r2SCAN+rVV10 gives Zr2Ta2W3O2 (I4/mmm) a total magnetic moment per atom of 0.00 Bohr magnetons per atom. DFT (r2SCAN) predicts that ZrAsN (No. 63) has a shear modulus of elasticity of 41 GPa and an E-modulus of 108 GPa. r2SCAN, against HSE06's band edges predicts that a N-for-O substitution in coesite (silica) has a defect donor level below the conduction band edge of 6.35 eV, a trap depth of the deepest defect level, relative to the nearest band edge of 3.57 eV, an acceptor level above the VBM of 3.57 eV, a classical carrier capture barrier ΔEb of 1.76 eV and an acceptor-related emission peak energy of 2.92 eV. DFT (r2SCAN) gives Pt2RhO6 (No. 136) a formation energy of -0.71 eV atom⁻¹. DFT (r2SCAN) predicts that CsScW2O8 (No. 164) has a shear modulus of elasticity of 19 GPa and an E-modulus of 48 GPa. the study of a defect (r2SCAN+rVV10, against HSE06's band edges) predicts that a H interstitial in CsSnSe2S (No. 2) has a formation energy of H_i⁺ at the VBM of -0.01 eV and a defect formation energy for a midgap Fermi level, minimized over the allowed atomic chemical potentials of 0.99 eV. r2SCAN+rVV10 gives Cs2AgCl3 (Pnma) a volume per atom of 33.7 A^3/atom. In the lab, Cs2AgCl3 (Pnma) shows a volume of 34.51 Å³/atom (diffraction). DFT (r2SCAN) gives Ta2Ru8Ga7Ge (No. 38) a total magnetic moment per atom of 0.00 Bohr magnetons per atom. DFT (r2SCAN) predicts that AlSbSiO6 (No. 102) has a total magnetic moment per atom of 0.00 Bohr magnetons per atom. a learned potential, on slabs that it relaxed and DFT didn't gives NaSnSi3P4 (No. 12) a Wulff-averaged surface energy from slabs optimized by a machine learning interatomic potential without DFT relaxation of 0.36 J/m^2, a surface area share of the dominant form in the equilibrium morphology (slabs relaxed by ML potential, not DFT) of 41 %, an equilibrium crystal shape (ECS) flatness (slabs relaxed by ML potential, not DFT) of 1.27, an equilibrium morphology elongation (slabs optimised with an ML potential, not with DFT) of 2.66 and an ECS sphericity from MLFF-relaxed slabs without DFT relaxation of 0.77. r2SCAN+rVV10 predicts that Ag2Mg7GeTe10 (No. 3) has a volume per atom of 32.8 A^3/atom. DFT (r2SCAN) predicts that the (110) surface plane of Cs2KB6O10Br (No. 8) (remark: may be polar) has an E_surf of 0.47 J/m^2.